At the r2SCAN meta-GGA level, TiPt2Cd (I4/mmm) shows a magnetic moment of 0.00 μB per atom.
According to r2SCAN meta-GGA, C3 Ti2 V1 (Immm, No. 71) has a resistivity times mean free path of 11.8 10⁻¹⁶ Ω m², a resistivity times mean free path, along the best axis of 10.4 10⁻¹⁶ Ω m², a resistivity times mean free path, along the worst axis of 15.5 10⁻¹⁶ Ω m² and a spin polarisation of the current, negative for the minority spin of 0.00 %.
According to r2SCAN meta-GGA, the (0 0 1) Mo1 S1 Sb2 surface (P21/m, No. 11) has a surface energy of 0.39 J/m².
According to optB86b-vdW, As4 La1 Li6 Y1 (P-3m1, No. 164) has a volume of 18.1 Å³ per atom.
At the r2SCAN meta-GGA level, the (11-20) Ca1 Ni2 Zn3 surface (P6/mmm, No. 191) (spin-unpolarized) shows a work function of 3.77 eV.
According to r2SCAN meta-GGA, B2 N4 Nd1 Y1 (C2, No. 5) has a shear modulus of 74 GPa and a Young's modulus of 193 GPa.
At the r2SCAN meta-GGA level, the (0001) Hf8 N12 Pb6 Sc7 surface (P-31m, No. 162) shows a work function of 4.53 eV.
At the DFT (PBEsol) level, the (10-11) Cu3 Li1 surface (P63/mmc, No. 194) shows a surface energy of 1.40 J/m².
At the r2SCAN+rVV10 level, Ba2 La2 S2 Sb3 Th1 (I4/mmm, No. 139) shows a volume of 33.3 Å³ per atom.
According to r2SCAN meta-GGA, Hf1 N2 Zn1 (P3m1, No. 156) has a magnetic moment of 0.00 μB per atom.
According to r2SCAN meta-GGA, As1 C16 In1 Pb18 Ti8 Zr24 (P3m1, No. 156) has a magnetic moment of 0.00 μB per atom.
According to HSE06 hybrid DFT, Si5C5H2 (P3m1) has a calculated least direct gap of 4.26 eV.
At the r2SCAN+rVV10 level, the (0001) surface of LiGe10MoTe8Se4 (P3m1) shows a surface energy of 0.38 J/m².
At the r2SCAN+U level, the (1 0 0) La2 Mn1 O4 surface (P42/ncm, No. 138) shows a surface energy of 0.84 J/m².
According to r2SCAN+rVV10, the (0 0 1) As4 C12 F31 I1 N12 surface (P1, No. 1) has a surface energy of 0.06 J/m².
According to r2SCAN meta-GGA, Ag1 Al1 Bi1 Ca1 Y4 (Fmmm, No. 69) has a volume of 27.8 Å³ per atom.
According to r2SCAN+rVV10, ordered MgIn0.5Al1.5Te2Se2 (P1, No. 1) has a density of 4.33 g/cm³ and a cohesive energy of 3.60 eV/atom.
According to r2SCAN meta-GGA, Al1 Ge14 P1 (Pm, No. 6) has a density of 4.94 g/cm³ and a cohesive energy of 3.89 eV/atom.
At the r2SCAN+rVV10 level, Al1 Ba2 Be1 N1 O3 (C2/m, No. 12) shows a formation energy of -2.58 eV per atom.
At the r2SCAN meta-GGA level, Ag1 Mg6 S8 Sc1 (Fm-3m, No. 225) shows a volume of 18.1 Å³ per atom.
According to r2SCAN meta-GGA, B1 Fe1 Pt1 (Cmcm, No. 63) has a volume of 10.9 Å³ per atom.
According to r2SCAN, for its lowest face, Sn1 V1 W5 (I4/mmm, No. 139) has a surface energy of 0.76 J/m² and a work function of 4.58 eV.
In experiments on Ag1 H2 O4 V1 (Pnma), the volume is 12.87 Å³/atom (diffraction). At the r2SCAN+rVV10 level, Ag1 H2 O4 V1 (C2/c, No. 15) shows a volume of 10.5 Å³ per atom.
At the r2SCAN meta-GGA level, Ac1 As1 Mg1 O6 Sr1 (P42/mmc, No. 131) shows a density of 7.15 g/cm³ and a cohesive energy of 5.49 eV/atom.
According to r2SCAN meta-GGA, the (0 0 1) Ba2 Ca3 N6 Si2 surface (P-1, No. 2) has an ionization energy of 2.00 eV.
According to r2SCAN+rVV10, KSr2YTe4 (Cmmm) has a formation energy of -1.84 eV per atom.
At the HSE06 hybrid DFT level, Ba3 O6 Sc2 (I4/mmm, No. 139) shows a calculated band gap of 3.42 eV.
According to r2SCAN+rVV10, Rb2Ag2PdTe3 (P21/m) has a magnetic moment of 0.00 μB per atom.
According to a learned potential, on a structure that the potential relaxed and DFT didn't, Ag1 Ba1 K1 Te2 (I4mm, No. 107) has a volume by a learned potential, on a structure that it relaxed and DFT didn't of 42.01 Å³ per atom, a formation energy by a learned potential, on a structure that it relaxed and DFT didn't of -1.097 eV per atom and an energy above rivals by a learned potential, on a structure that it relaxed and DFT didn't of 175 meV per atom.
At the r2SCAN meta-GGA level, Ca7Y5Os4O24 (P1) shows a density of 6.06 g/cm³, an energy above competing phases of 33 meV/atom, a cohesive energy of 6.17 eV/atom and a states at Fermi level of 0.12 per eV per atom.
According to r2SCAN+rVV10, B2 F8 Sn1 (C2/m, No. 12) has a calculated band gap of 5.33 eV.
At the r2SCAN+rVV10 level, Ba1 Cu1 Ge1 O1 (P4/nmm, No. 129) shows a density of 6.57 g/cm³, an energy above competing phases of 71 meV/atom, a cohesive energy of 4.71 eV/atom and a states at Fermi level of 0.17 per eV per atom.